Task: estimate the mBEEF result for Mo2SnS6 in P-3m1 (remark: doubtful: it includes the strain energy of another functional's geometry).
Answer: formation energy per atom -0.39 eV atom⁻¹

Task: estimate the PBEsol result for Zr2Nb2CN3 in Cmmm.
Answer: formation energy per atom -1.35 eV atom⁻¹

Q: What does PET-OMat-S (machine-learned potential) give for Sr2Zn2In2GaSn3 in C2?
A: The formation energy per atom is -0.33 eV atom⁻¹.

Task: estimate the HSE06 result for Ca2PdCuP2 in P-6m2.
Answer: formation energy per atom -1.05 eV atom⁻¹

Task: estimate the BEEF-vdW result for La2GaTe in Cmcm.
Answer: formation energy per atom -1.07 eV atom⁻¹

Task: estimate the HSE06 result for CaLaAu4 in Imm2.
Answer: formation energy per atom -0.75 eV atom⁻¹

Task: estimate the r2SCAN result for Ba2HgTe2F2 in P-4m2.
Answer: formation energy per atom -2.47 eV atom⁻¹

Q: What does OFR2 give for InGa4AsBi4 in R3m (remark: doubtful: it includes the strain energy of another functional's geometry)?
A: The formation energy per atom is -0.02 eV atom⁻¹.

Task: estimate the PBEsol result for BaAuSn3 in I4mm.
Answer: formation energy per atom -0.59 eV atom⁻¹

Task: estimate the RPA@r2SCAN result for LiAlC2O6 in R-3.
Answer: formation energy per atom -2.12 eV atom⁻¹

Task: estimate the HSE06 result for KNa3H2O2Cl2 in Pm (remark: doubtful: it includes the strain energy of another functional's geometry).
Answer: formation energy per atom -1.58 eV atom⁻¹

Q: What does AM05 give for PbHfSe3 in P-1 (remark: doubtful: it includes the strain energy of another functional's geometry)?
A: The formation energy per atom is -0.88 eV atom⁻¹.

Q: What does LDA give for BaCu2BP in I4mm?
A: The formation energy per atom is -0.13 eV atom⁻¹.

Task: estimate the PBEsol result for Hf2SnSb3 in P-4m2.
Answer: formation energy per atom -0.43 eV atom⁻¹

Task: estimate the PET-OMat-S (machine-learned potential) result for Zn3Ga in R-3m.
Answer: formation energy per atom 0.03 eV atom⁻¹

Task: estimate the LDA result for RhAl in P4/mmm.
Answer: formation energy per atom -1.12 eV atom⁻¹
Measurements on RhAl (Pm-3m) find a formation enthalpy of -212.7 kJ/mol (powder, direct synthesis calorimetry).

Q: What does HSE06+D3(BJ) give for Hf2ZrS2Se4 in C2/m (remark: doubtful: it includes the strain energy of another functional's geometry)?
A: The formation energy per atom is -1.64 eV atom⁻¹.

Q: What does r2SCAN give for Sr2AgGa in P4/mmm?
A: The formation energy per atom is -0.31 eV atom⁻¹.

Task: estimate the r2SCAN result for ReFePt in P3m1 (remark: not the ground state; doubtful).
Answer: formation energy per atom 0.06 eV atom⁻¹

Task: estimate the SG4 result for GeTe in Cmcm (remark: doubtful: it includes the strain energy of another functional's geometry).
Answer: formation energy per atom 0.04 eV atom⁻¹
When GeTe (R3m) is measured, the formation enthalpy is -33.5 kJ/mol.

Task: estimate the BEEF-vdW result for KGaSi in P63/mmc.
Answer: formation energy per atom -0.12 eV atom⁻¹

Task: estimate the HSE06 result for Sc4BiSb3Se4 in I4mm.
Answer: formation energy per atom -1.19 eV atom⁻¹

Task: estimate the r2SCAN result for layered antiperovskite Li7O2Br3.
Answer: formation energy per atom -1.89 eV atom⁻¹

Task: estimate the r2SCAN result for LiZn3 in P63/mmc.
Answer: formation energy per atom -0.16 eV atom⁻¹